Simulation summary

ZrPt3Se5Te3 (space group #156), biaxially strained by +2% in the (0001) plane by GGA-PBE => density of states within about 0.4 eV of the Fermi energy 0.340 states/eV per atom
CuCo (space group #166) by r²SCAN => calculated band gap 0.00 eV
ZrPt2SeTe5 (space group P3m1) by HSE => calculated band gap 0.00 eV
SnPbGe2Se4 (space group Pm), +2.25% biaxial strain in the (001) plane, other dimensions held by HSE03 => calculated band gap 0.98 eV
inverse Heusler Fe2NiSi, at 20 gigapascals by MS2 => magnetic moment per atom 1.21 Bohr magnetons per atom [experimental value: Fe2NiSi (inverse Heusler, Hg2CuTi type, F-43m) at ambient pressure: saturation moment per atom = 1.025 μB (SQUID magnetometry)]
chromium thiophosphate, nanosheet by rVV10 => electron affinity (EA) 5.10 eV
wurtzite aluminum nitride (space group #186), at 9 gigapascals by GGA-PBE (remark: without LO-TO splitting) => maximum zone-center phonon frequency (no LO-TO splitting) 742 cm-1 [experimental value: AlN (F-43m): highest zone-centre phonon = 646 cm⁻¹ (film, infrared spectroscopic ellipsometry)]
PtHgO2 (space group #14) by HSE06@PBE => calculated band gap 1.32 eV
beta-indium monoselenide by DFT-LDA => C33 36.70 GPa, C44 8.00 GPa, Poisson's ratio (Hill) 0.284
galena (lead sulfide), under uniaxial strain of +0.75% in the [001] direction by DFT-LDA => energy relative to the unstrained structure 0.683 meV per atom, σ (uniaxial, tension positive) 1.183 GPa
LaScAl2O6 (space group R32) by SevenNet-l3i5 (machine-learned potential) => lowest zone-centre optic mode frequency (negative when imaginary) -198.7 cm-1
Ge5Si7 (space group P3m1), -2% uniaxial strain along [1-100] by r²SCAN (remark: doubtful: the gap is so narrow that the bands may be crossed or inverted) => calculated smallest valence-to-conduction band gap at the same k-point 0.684 eV